Computed values

PBEsol, with HSE06's band energies run on BeSnP2 in I-42d finished: product of the hole mobility and the 3/2 power of the relative DOS effective mass = 130 cm²/(V s), basal-plane hole mobility (tetragonal, trigonal or hexagonal crystal) = 460 cm²/(V s)
r²SCAN+rVV10 run on Ba5Sb2O2 in P4/mmm, (102)-oriented surface finished: valence band maximum below the vacuum level = 1.95 eV
r²SCAN+U run on PdV2O6 in C2/c, (021)-oriented surface finished: surface energy per unit area = 0.42 J/m²
hybrid DFT (HSE06) run on La2ZnTiO6 in P21/c finished: a-axis lattice thermal conductivity at 300 K (BTE, HSE06) = 3.44 W/m·K, HSE06-BTE κl ∥ b at 300 K = 2.64 W/m·K, BTE-predicted c-direction phonon thermal conductivity κph at 300 K in HSE06 = 3.47 W/m·K, MFP below which phonons contribute 50% of κ_lat at 300 K (HSE06, BTE) = 32.4 nm, average lattice thermal conductivity without isotope scattering at 300 K from the Boltzmann transport equation using HSE06 = 3.13 W/m·K, relative contribution of four-phonon processes to the scattering of heat-carrying modes at 300 K, from the Boltzmann transport equation with HSE06 = 6.0 %
hybrid DFT (HSE06) run on Bi2MoO6 in Aea2 finished: V/N = 14.3 Å^3/atom [experiment: Bi2MoO6 (Pca21): volume = 13.62 Å³/atom (diffraction)]
DFT (r2SCAN) run on PbBiO2Br in I4mm finished: magnetization M = 0.00 Bohr magnetons per atom
DFT (r2SCAN) run on AlN in Fm-3m finished: V/N = 8.2 Å^3/atom [experiment: AlN (P63mc): volume = 10.43 Å³/atom (diffraction)]
DFT (r2SCAN) run on B2 TiCo in Pm-3m, (211)-oriented surface finished: work function φ = 3.67 eV
r²SCAN, with independent particles run on MnNi5 in Cmmm finished: film extinction coefficient at 365 nm = 3.21, Re(ñ) of the film at 365 nm = 1.86
r²SCAN, for the best-conducting or the mean polarisation run on Sc4IrIn3 in P4/mmm (remark: above a zero of ε1 at 1.13 eV that is too damped to count) finished: lowest plasmon energy for the most conductive or the average polarisation = 12.68 eV
r²SCAN, from the optical spectrum run on HfCrSi in Pnma finished: Drude plasma energy ħω_p = 2.84 eV
r²SCAN+rVV10 run on CdIn4Sb4Se in R3m, (10-11)-oriented surface finished: surface energy per unit area = 0.64 J/m²